{"formula": "FeCo3Ge", "sg": "Cmcm", "case": "(151) surface", "xc": "DFT-r2SCAN", "work function [eV]": 4.73}
{"formula": "Ca2MnPd7P3", "sg": "I-4m2", "case": "(100) surface", "xc": "DFT-r2SCAN", "work function [eV]": 4.08}
{"formula": "BaIrAs2", "sg": "Cmcm", "case": "(001) surface", "xc": "r²SCAN+rVV10", "work function [eV]": 3.41}
{"formula": "Ba2Zn6Ge3", "sg": "P-62m", "case": "(10-10) surface", "xc": "DFT-r2SCAN", "work function [eV]": 2.50}
{"formula": "Hf5Pb3B", "sg": "P63/mcm", "case": "(21-30) surface", "xc": "DFT-r2SCAN", "work function [eV]": 4.32}
{"formula": "Sc2MgGa2", "sg": "P4/mbm", "case": "(201) surface", "xc": "DFT-r2SCAN", "work function [eV]": 4.03}
{"formula": "Sc3SbS", "sg": "C2/c", "case": "(33-1) surface", "xc": "DFT-r2SCAN", "work function [eV]": 3.40}
{"formula": "Cu2ZrIn", "sg": "Fm-3m", "case": "(331) surface", "xc": "DFT-r2SCAN", "work function [eV]": 4.44}
{"formula": "Zr5Hg2In", "sg": "I4/mmm", "case": "(116) surface", "xc": "DFT-r2SCAN", "work function [eV]": 3.89}
{"formula": "Nb2IrTe6", "sg": "P-31m", "case": "(0001) surface", "xc": "r²SCAN+rVV10", "work function [eV]": 4.66}
{"formula": "Sr3Mg2In9", "sg": "Immm", "case": "(121) surface", "xc": "DFT-r2SCAN", "work function [eV]": 3.86}
{"formula": "Ho2Pd2In", "sg": "P4/mbm", "case": "(211) surface", "xc": "DFT-r2SCAN", "work function [eV]": 3.60}
{"formula": "SrRu2Sb2", "sg": "I4/mmm", "case": "(001) surface", "xc": "r²SCAN+rVV10", "work function [eV]": 2.13}
{"formula": "La3PdCu3", "sg": "Cmcm", "case": "(010) surface", "xc": "DFT-r2SCAN", "work function [eV]": 2.27}
{"formula": "Co4Pt", "sg": "I4/m", "case": "(121) surface", "xc": "r²SCAN+rVV10", "work function [eV]": 5.11}
{"formula": "Eu", "sg": "Cmme", "case": "(010) surface", "xc": "r²SCAN+rVV10", "work function [eV]": 2.86, "lab value": "Eu (bcc, Im-3m): work function 2.5 eV (photoemission)"}